First-principles data

According to WC, Cd6S5Te in C2 has a calculated band gap of 0.8 eV.

At the MS0 level, Ba3ScAlBi4 in Cm shows a calculated band gap of 0.2 eV.

According to rVV10, the 4H-Ag(10-11) surface in P63/mmc (d_slab = 11.4 Å) has a calculated band gap of 0.0 eV. In experiments on bulk Ag (Fm-3m), the band gap is 0 eV (a metal, no gap).

At the HSE12s level, the (110) surface of Sr4Mg5La in P4/mmm (5.7 Å film) shows a calculated band gap of 0.0 eV.

At the DFT-PBEsol level, the Cr2Al3(001) surface in P4132 (d_slab = 11.3 Å) (remark: doubtful) shows a calculated band gap of 0.0 eV.

According to HISS+SOC, RbTlO in C2/m has a calculated band gap of 2.2 eV.

According to hybrid DFT (HSE06), the Si(010) surface in P21/m (H-terminated 5.8 Å slab) has a calculated band gap of 3.0 eV. As measured, bulk Si (phase not stated) has a band gap of 1.12 eV (near room temperature).

According to hybrid DFT (HSE06), the KAg2VO4(100) surface in I-42m (d_slab = 5.8 Å) has a calculated band gap of 2.5 eV.

According to rSCAN, ordered GeS0.5Te0.5 in Pmc21 has a calculated band gap of 0.8 eV.

According to DFT-PBEsol, Ag3Ge in P63/mmc has a calculated band gap of 0.0 eV.

At the SOGGA level, Hf3Co2Ge3 in Cmcm shows a calculated band gap of 0.0 eV.

According to PBEsol+DMFT, the MnNi2Zn(110) surface in Fm-3m (d_slab = 8.0 Å) has a calculated band gap of 0.0 eV.

According to hybrid DFT (HSE06), the Ba3O2(110) surface in I41md (d_slab = 8.2 Å) has a calculated band gap of 0.0 eV.

According to DFT (r2SCAN), the (100) surface of ScRhAu2 in I4/mmm (9.7 Å film) has a calculated band gap of 0.0 eV.

According to hybrid DFT (HSE06), the (001) surface of Hf2Sb in I4/mmm (9.4 Å film) has a calculated band gap of 0.0 eV.

According to DFT (r2SCAN), the rocksalt InSe(001) surface in Fm-3m (d_slab = 11.6 Å) has a calculated band gap of 0.0 eV. In the lab, bulk InSe (γ, R3m) shows a band gap of 1.26 eV (single crystal, 300 K, direct).

At the DD-RSH-CAM level, ordered CuAlS1.5Te0.5 in C2 shows a calculated band gap of 2.8 eV.

According to HSE06+D3, a freestanding sheet of Te2As2Se in R-3m (thickness of 2 layers) has a calculated band gap of 1.0 eV. In the lab, bulk Te2As2Se (amorphous) shows an optical gap of 0.89 eV (optical absorption edge).

According to HISS, the Be2Zn3SSe4(010) surface in Cm (d_slab = 5.7 Å) has a calculated band gap of 3.4 eV.

According to HISS, the (11-20) surface of β-Nb2C in P-31m (8.1 Å film) has a calculated band gap of 0.0 eV. Experimentally, bulk NbC0.5 (alloy, orthorhombic) has a band gap of 0 eV (a metal, no gap).

At the hybrid DFT (HSE06) level, Mo3IrPt2 in P2/m shows a calculated band gap of 0.0 eV.

At the DFT-PBEsol level, the Ag2Cu3In(010) surface in Cm (d_slab = 7.6 Å) shows a calculated band gap of 0.0 eV.

At the hybrid DFT (HSE06) level, ordered Hf0.5Zr0.5InN2 in Imma shows a calculated band gap of 0.0 eV.

According to hybrid DFT (HSE06), the RuZn4(110) surface in I4/m (d_slab = 4.4 Å) has a calculated band gap of 0.0 eV.

According to HSEsol, Al2O3 in P63/mmc has a calculated band gap of 6.2 eV. Experiment gives Al2O3 (R-3c) a band gap of 8.8 eV.

At the HSEsol level, the Au2InSn(100) surface in Pmmn (d_slab = 4.2 Å) shows a calculated band gap of 0.0 eV.

According to HISS, the SnS(100) surface in P4/nmm (d_slab = 10.4 Å) has a calculated band gap of 0.9 eV. In the lab, bulk SnS (α, herzenbergite) shows a band gap of 1.1 eV (bulk).

At the hybrid DFT (HSE06) level, BaCu2InSe4 in I-42m shows a calculated band gap of 0.0 eV.

According to AM05, the (11-20) surface of MgHgI2 in R-3m (8.2 Å film) (remark: doubtful: the cells may differ in a second way, such as a distortion that only some of them made, so their differences needn't come from the stated change) has a calculated band gap of 2.8 eV.

According to hybrid DFT (HSE06), Co4NiCu2 in C2/m has a calculated band gap of 0.0 eV.

At the r²SCAN+SOC level, the (0001) surface of Ta3Mo4 in R-3m (6.5 Å film) shows a calculated band gap of 0.0 eV.

According to HSE06+D3(BJ), HfSn2S2Te2Se2 in Cm has a calculated band gap of 0.0 eV.